We ran PBE+rVV10L on Li4TiS4 (lithium titanium sulfide) (I-42m, tetragonal) and found that its formation energy is -1.37 eV/atom.

We ran RPBE on AlBN2 (P3m1, trigonal) (remark: doubtful) and found that its electron effective mass is 0.51 m_e.

We ran r²SCAN on intermetallic TaWMo4 (Cmmm, orthorhombic) (1:1 superlattice) and found that its calculated band gap is 0.00 eV.

We ran PBE+D3(BJ) on ordered ZnSe0.5Te0.5 (P3m1, trigonal) and found that its volume is 25.5 Å³/atom.

We ran r²SCAN on ordered In0.5Al0.5P0.5Sb0.5 (P3m1, trigonal) and found that its calculated band gap is 0.33 eV.

When CsSnP (cesium tin phosphide) (P63mc, hexagonal) is calculated with DFT-LDA, the electron effective mass is 0.21 m_e.

When ordered In0.5Al0.5N (P3m1, trigonal) is calculated with GGA-PBE, the formation energy is -0.50 eV/atom.

When AlGaCO (P3m1, trigonal) is calculated with PW91 (remark: doubtful), the density of states within about 0.4 eV of the Fermi level is 0.102 states/eV per atom.

When alpha-zirconium is calculated with GGA-PBEsol, the density of states within about 0.4 eV of the Fermi level is 1.089 states/eV per atom.

We ran GGA-PBE on ordered Ba0.5Ca0.5NbO3 (Amm2, orthorhombic) and found that its volume is 13.6 Å³/atom.

We ran MACE-MPA-0 (machine-learned potential) on 2H delafossite copper indium oxide and found that its volume is 14.4 Å³/atom. Measurements on CuInO2 (R-3m) find a volume of 13.60 Å³/atom (diffraction).

We ran GGA-PBE on Ta2NbCrP4 (tantalum niobium chromium phosphide) (Pmn21, orthorhombic) (2:2 superlattice) and found that its density is 8.637 g/cm³, its mean distance to the nearest neighbour is 2.459 Å, its lattice constant a is 3.288 Å, its lattice constant b is 13.02 Å, its lattice constant c is 5.665 Å and its mean distance from Nb to its 6 nearest neighbours is 2.550 Å.

We ran MEAM (force field) on NiPd (P-6m2) (1 + 1 superlattice) and found that its shear modulus (Hill average) is 66.52 GPa, its Young's modulus (Hill average) is 178.3 GPa, its highest zone-centre vibration of the computed cell is 230.4 cm⁻¹, its Poisson's ratio (Hill average) is 0.340, its longitudinal speed of sound in a polycrystal is 5.141 km/s and its transverse speed of sound in a polycrystal is 2.532 km/s.

When PdPtSi2 (palladium platinum silicide) (P21/m, monoclinic) (1:1 superlattice) is calculated with GGA-PBE (remark: doubtful: it includes the strain energy of another functional's geometry), the formation energy is -0.60 eV/atom.

When NaAgSe (sodium silver selenide) (P4/mmm, tetragonal) (2:2 superlattice) is calculated with r²SCAN, the volume is 23.5 Å³/atom.

When a nanosheet of platinum diselenide (2L, θ = 0°, Se aligned over a deeper Se atom) is calculated with r2SCAN+rVV10, the electron affinity is 4.66 eV.